Simulation summary

WTe2, two-dimensional crystal by LDA => ionization energy 5.0 eV
Cd5HgS3TeSe2 in #6 by Stillinger-Weber (force field) => transverse speed of sound in a polycrystal 2.280 km/s, elastic Debye temperature 251.2 K
ThRu2Ge2 in #139, (100) facet, slab thickness = 6.4 Å by r²SCAN => mean distance to the nearest neighbour 2.559 Å, distance between the film's outermost nuclei 4.434 Å, shortest distance between two atoms 2.359 Å
Al2GeSiO7 in #8 by rigid-ion Morse (force field) => volume 10 Å³/atom
W2Si3Ge in #38, (010) facet, slab thickness = 9.1 Å by r²SCAN => surface energy 2.2 J/m2
hexagonal diamond Si in P63/mmc, (10-10) surface, 6.7 Å film, hydrogen-capped by PBE0@PBE (remark: doubtful: differences from other cells or methods may come from unequal k-meshes, smearings or other settings) => calculated smallest direct gap 2.449 eV; vs experimental value: bulk Si (Fd-3m): smallest direct gap = 3.38 eV (298 K, approximate, transition at zone centre, electromodulation reflectance)
MgAl5 in #12 by PBEsol => density of states within about 0.2 eV of the Fermi level 0.370 states/eV per atom
chalcopyrite CdGeAs2 by HSE06+D3(BJ) => calculated band gap 0.5 eV; vs experimental value: band gap = 0.53 eV
fct FePt, (101) facet, slab thickness = 6.5 Å by PBEsol => net magnetic moment 1.7 μB/atom
Ta2W2Mo in #107, (110) facet, slab thickness = 9.1 Å by PBEsol => density of states within about 0.2 eV of the Fermi level 0.755 states/eV per atom
FePtNi in #156 by PET-OMat-S (machine-learned potential) => shear modulus (Hill average) 84.62 GPa, Young's modulus (Hill average) 221.8 GPa, elastic constant C11 335.9 GPa, elastic constant C12 143.8 GPa, elastic constant C13 112.4 GPa, elastic constant C33 347.2 GPa
ZrTiSi4 in #22, (110) facet, slab thickness = 6.4 Å by PBE (remark: doubtful: it includes the strain energy of another functional's geometry) => surface energy 2.0 J/m2
InBr3 in #12, two-dimensional crystal, layer number N = 1 by r2SCAN+D3(BJ) (remark: doubtful) => mean electron effective mass 0.68 m_e
MoWS2Se2 in #156, point defect Te_Se (next to 3 Mo), substitution level 1/8 by PBE+D3(BJ) => calculated widest gap near the Fermi level 0.528 eV, calculated gap between filled and empty levels 0.528 eV; vs experimental value: MoWS2Se2 (alloy, P63/mmc): optical gap = 1.74 eV (nanostructure, UV-Vis absorbance)
TaNbVN3 in #156, point defect Nb_V^×, simulation box of 24 atoms by PBEsol => density of states within about 0.4 eV of the Fermi level 0.139 states/eV per atom
ZrTiSi2 in #31 by SevenNet-l3i5 (machine-learned potential) (remark: without LO-TO splitting) => highest zone-center phonon frequency 412 cm-1
HfTi3N4 in #12, (010) facet, slab thickness = 7.6 Å by LDA => work function 3.5 eV
Ga2NAs in #156, (11-20) facet, slab thickness = 7.3 Å by PBE => surface energy 0.0 J/m2
SiGe7 in #8, point defect V_Ge^× (site 6 of 7), simulation box of 32 atoms by LDA => density of states within about 0.4 eV of the Fermi level 0.158 states/eV per atom
InGa2AlO6 in R3, Pb substituting for In, 1 in 4 by LDA => net spin moment of the cell 0.926 μB, largest spin moment on one atom 0.204 μB
WCoAl in #151, (0001) facet, slab thickness = 10.7 Å by PET-MAD-S 1.6 (machine-learned potential) => surface energy 2.0 J/m2
PbS, sheet by LDA => ionization energy 4.7 eV
Ti4Al2CN in P-3m1 by PBEsol => density of states within about 0.4 eV of the Fermi level 0.426 states/eV per atom
Mg2Hg2ZnTe5 in #8 by PET-OMat-S (machine-learned potential) => lowest optical phonon at the zone centre (negative if imaginary) 23.15 cm⁻¹